Computed values

- intermetallic Pt4Pd4ZnAg (C2/m, monoclinic): DFT (PBEsol) calculated band gap 0.00 eV
- molybdenum tungsten boride Mo2WB6 (R-3m, rhombohedral): PET-MAD-S 1.6 (machine-learned potential) formation energy -0.21 eV per atom
- Ca6SSe3Te2 (C2/m, monoclinic): r2SCAN meta-GGA density 3.816 g/cm³, mean distance to the nearest neighbour 2.962 Å, lattice constant a 18.66 Å, lattice constant b 4.272 Å, lattice constant c 8.577 Å, β of the conventional cell 103.2 °
- MgCu2GeTe4 (I-42m, tetragonal): r2SCAN meta-GGA formation energy -0.34 eV per atom
- SrIn2SnO6 (R3): HSE06 hybrid DFT calculated band gap 3.02 eV
- intermetallic Nb4Ir (I4/m, tetragonal): HISS elastic constant C33 333.2 GPa, elastic constant C44 62.66 GPa, Poisson's ratio (Hill average) 0.347, longitudinal speed of sound in a polycrystal 5.526 km/s, transverse speed of sound in a polycrystal 2.677 km/s, elastic Debye temperature 349.2 K
- Si (Ia-3), -3% biaxial strain in the (001) plane: r2SCAN meta-GGA (remark: metallic, and in good metals electrons carry most of the heat; the lattice part leaves out scattering by electrons, so may be too high) lowest optical phonon at the zone centre (negative if imaginary) 168.3 cm⁻¹, mean lattice thermal conductivity at 300 K 24.31 W/(m K), mean lattice thermal conductivity at 300 K with a single isotope of each element 24.89 W/(m K); vs expt.: unstrained Si (Ia-3): thermal conductivity 20 W/(m K) (polycrystal, 300 K, measured total)
- B2PN (Amm2, orthorhombic): r²SCANh calculated band gap 1.09 eV
- ordered Mg0.5Hg0.5S0.75Se0.25 (R3m, rhombohedral): SOGGA volume 24.5 Å³ per atom
- aluminum arsenide AlAs: r2SCAN meta-GGA lattice constant a 5.678 Å, density 3.697 g/cm³, mean distance to the nearest neighbour 2.459 Å, mean distance from As to its 4 nearest neighbours 2.459 Å; vs expt.: a = 5.661 Å (zincblende, 298 K), density 3.7 g/cm³ (zincblende, 298 K)
- IrGeTe4 (P-1, triclinic): DFT (PBEsol) volume 25.2 Å³ per atom
- ordered Mg0.4Cd0.6S0.8Se0.2 (R3m, rhombohedral), -1.5% biaxial strain in the (10-10) plane: r2SCAN meta-GGA energy relative to the unstrained cell 2.862 meV/atom, mean in-plane stress, positive in tension -1.222 GPa
- Cd2Zn4S3Se3 (P3m1), +0.5% biaxial strain in the (10-10) plane: PET-OMAD-S (machine-learned potential) (remark: without LO-TO splitting) highest zone-center phonon 318 cm⁻¹
- ordered W0.5Mo0.5Ru2Cu (Amm2, orthorhombic): r2SCAN meta-GGA formation energy 0.09 eV per atom
- lanthanum copper indium oxide LaCu2InO4 (P-3m1, trigonal), -1.5% biaxial strain in the (0001) plane: HISS+SOC calculated band gap 2.59 eV
- SrZn (R-3m): MACE-MPA-0 (machine-learned potential) volume 34.8 Å³ per atom
- intermetallic MgRhCu2 (I4/mmm, tetragonal): DFT (PBEsol) (remark: without LO-TO splitting) highest zone-center phonon 303 cm⁻¹
- VMn2Si (Fm-3m), at 7.5 GPa: DFT (PBEsol) density of states within about 0.2 eV of the Fermi level 0.798 states/eV per atom, mean Fermi velocity 2.554 10⁵ m/s
- Hg2Mg4SeTe5 (P3m1, trigonal): SOGGA shear modulus (Hill average) 10.88 GPa, Young's modulus (Hill average) 29.91 GPa, elastic constant C11 55.19 GPa, elastic constant C12 34.93 GPa, elastic constant C13 28.85 GPa, elastic constant C33 63.28 GPa
- cesium sodium lutetium iodide Cs2NaLuI6 (Fm-3m, cubic): N12 (remark: doubtful) electron effective mass 1.01 electron masses
- intermetallic Au3Cu (Pm-3m, cubic), -3% uniaxial strain along [111]: HSE06 hybrid DFT calculated band gap 0.00 eV; vs expt.: unstrained Au3Cu (ordered L1_2, Pm-3m): band gap 0 eV (metallic, no gap)
- MgZnSSe (Pmm2), at 1 GPa: DD-r²SCANH calculated band gap 3.84 eV
- TiPdAl (P63/mmc), +1% biaxial strain in the (0001) plane: EAM (force field) energy relative to the unstrained cell 2.018 meV/atom, mean in-plane stress, positive in tension 1.895 GPa
- 2H-MoTe2 (P63/mmc), +2% biaxial strain in the (0001) plane: DD-PBE0 calculated smallest direct gap 1.085 eV; vs expt.: MoTe2 (P63/mmc): smallest direct gap 1.06 eV (roughly, as the A exciton's energy, at an unstated temperature, by spectroscopic ellipsometry, on exfoliated multilayer flakes)